First-principles data

When Ta10Ge3Si3 (Fmm2) (+1% uniaxial strain along [100]) is calculated with DFT-r2SCAN, the distance from Ta to its farthest first-shell neighbor is 3.193 Å and the average lateral strain is -0.276 %.

We ran HSE06@PBE on Ba2MgTeO6 (Fm-3m) (on the lattice of MgPb2TeO6) and found that its calculated band gap is 3.86 eV.

We ran SevenNet-l3i5 (machine-learned potential) on Fe4AlLiSe8 (F-43m) and found that its bulk elastic modulus is 71 GPa.

When Nb2O5 (orthorhombic T-phase, Pbam) is measured, the band gap is 3.42 eV (powder, UV-vis spectroscopy). We ran GW (G0W0 from PBEsol) on Nb2O5 (P2/m) and found that its calculated min. direct gap is 3.646 eV.

We ran optB88-vdW on TaMoCuAl5 (P4/mmm) (-3% biaxial strain in the (001) plane) and found that its electronic density of states near the Fermi level (within about 0.2 eV) is 0.300 states/eV per atom.

When HfPbO3 (P4mm) (on the lattice of PbTiO3) is calculated with DFT-PBEsol (remark: without LO-TO splitting), the highest optical phonon frequency at Γ is 737 1/cm.

When VTaO5 (I4mm) (on the lattice of TaNbO5) is calculated with LAK, the calculated band gap is 0.40 eV.

When Co3Ir3W2 (Amm2) is calculated with DFT (LDA) (remark: doubtful), the average volume per atom is 12.7 Å³/atom.

We ran DFT-PBE on Mo2WTaSi8 (I-4m2) and found that its a is 4.577 Å, its lattice parameter c is 15.92 Å, its crystal density is 7.781 g/cm³, its avg. NN distance r_NN is 2.636 Å, its min. Mo–1NN distance is 2.636 Å and its distance from Mo to its farthest first-shell neighbor is 2.669 Å.

When Ni5PdFeMn (Amm2) (-3% biaxial strain in the (001) plane) is calculated with PET-OMat-S (machine-learned potential), the strain-induced change in total energy is 17.04 meV per atom and the average in-plane stress (tensile positive) is -8.255 GPa.

We ran DFT-PBE on CuNiCo10 (P3m1) and found that its ΔH_f is 0.02 eV atom⁻¹.

When SnTeO4 (Cmmm) (at 5 GPa) is calculated with PBE+D3(BJ), the average volume per atom is 13.4 Å³/atom.

We ran DFT-PBE on hcp Ta (P6_3/mmc) and found that its frequency of the lowest Γ-point optical mode (negative values denote imaginary frequencies) is -68.23 1/cm.

We ran SevenNet-l3i5 (machine-learned potential) on Sn2LaCsO6 (I-42m) and found that its ΔH_f is -1.94 eV atom⁻¹.

When MoW3Te8 (P-6m2) (+3% biaxial strain in the (0001) plane) is calculated with DFT (LDA), the calculated band gap is 0.42 eV.

When Ga3Ti2Hf3 (P6_3/mcm) is calculated with DFT-PBEsol, the electronic density of states near the Fermi level (within about 0.4 eV) is 0.865 states/eV per atom, the degree of spin polarisation around E_F is -4.57 % and the highest spin magnetic moment among all atomic sites is 0.206 Bohr magnetons.

When zinc-blende GaSb (+1.5% uniaxial strain along [111]) is calculated with DFT (LDA), the strain-induced change in total energy is 1.795 meV per atom and the longitudinal stress in uniaxial tension (+) or compression (−) is 1.496 GPa.

As measured, ThLi2N2 (P-3) at ambient pressure has a volume of 13.11 Å³/atom (diffraction). We ran DFT-r2SCAN on ThLi2N2 (P-3) (at 6 GPa) and found that its average volume per atom is 12.4 Å³/atom.

We ran DFT-r2SCAN on orthorhombic NiGe (Pnma) (remark: doubtful: it includes the strain energy of another functional's geometry) and found that its ΔH_f is -0.27 eV atom⁻¹.

We ran DFT-PBE on ScInN2 (P3m1) and found that its frequency of the lowest Γ-point optical mode (negative values denote imaginary frequencies) is 120.1 1/cm, its average high-frequency dielectric constant is 6.964 and its mean long-wavelength refractive index is 2.639.

Experimentally, CuAlS2 (I-42d) has a volume of 18.57 Å³/atom (diffraction). When chalcopyrite CuAlS2 (I-42d) is calculated with DFT-PBEsol, the average volume per atom is 18.1 Å³/atom.

We ran DFT-PBE on ZnHgSTe (R3m) (remark: doubtful: the pseudopotential, basis or grid may have caused an error; without LO-TO splitting) and found that its highest optical phonon frequency at Γ is 298 1/cm.

We ran DFT (LDA) on Al2YN3 (P-3m1) and found that its calculated min. direct gap is 1.365 eV.

When SnSi4C5 (P3m1) is calculated with PET-MAD-S 1.6 (machine-learned potential), the frequency of the lowest Γ-point optical mode (negative values denote imaginary frequencies) is 104.0 1/cm.